Computed values

SnNbSr2O6 (P4/mmm) by DFT-PBE -> V/N 15 A^3/atom
MoW2S3Se3, sheet, +1% biaxial strain in its plane by DFT-PBE (remark: doubtful) -> hole conductivity effective mass (directional harmonic mean) 0.479 m₀
RuTa (P4/mmm), +2% biaxial strain in the (001) plane by DFT-PBE -> strain component in the direction normal to (001) -2.441 %
AlGa2In3N6 (Cm), +1.2% shear strain between [001] and [010] by MACE-MPA-0 (machine-learned potential) -> elastic strain energy 0.370 meV/atom, τ_shear 0.725 GPa
ordered GaSe0.5S0.5 (R3m) by PBE+D3 -> ΔEf -0.7 eV/atom
Al3VN (Pm-3m) by revPBE -> net magnetization 0.2 Bohr magnetons per atom
GaSc2YN4 (P4/mmm), +1.5% biaxial strain in the (001) plane by PET-MAD-S 1.6 (machine-learned potential) -> V/N 12 A^3/atom
ordered Sn0.375Si0.625 (P-43m) by DFT-PBE -> V/N 26 A^3/atom
Cu10YK (P6/mmm) by DFT-PBE (remark: doubtful: it includes the strain energy of another functional's geometry) -> ΔEf 0.0 eV/atom
macedonite (lead titanate), +2% biaxial strain in the (001) plane by DFT-PBEsol -> V/N 13 A^3/atom [experimental value: unstrained PbTiO3 (P4mm): volume = 12.63 Å³/atom (diffraction)]
MnPdPt2 (P4mm) by DFT-PBE -> density 15.06 g/cm^3, mean nearest-neighbour (NN) spacing 2.718 Å, a 2.844 Å, cell parameter along the c axis 15.04 Å, mean distance between the Pt site and its first-shell neighbors 2.832 Å
BePbS2 (P3m1) by HSE06@PBE -> computed bandgap energy 1.3 eV
PbTl4Te3 (I4/mcm) by DFT (LDA) -> V/N 30 A^3/atom [experimental value: volume = 31.96 Å³/atom (diffraction)]
ZnSnSe2 (P-6m2), on the lattice of SnZnS2 by DFT (LDA) -> average DOS within approximately ±0.2 eV of the Fermi level 0.311 states/eV per atom
MnPr2Ge2O8 (Imm2) by PBE+U -> ΔEf -2.8 eV/atom
Ba2ZrTiO6 (Pmm2) by AM05 (remark: doubtful) -> hole conductivity effective mass (directional harmonic mean) 1.276 m₀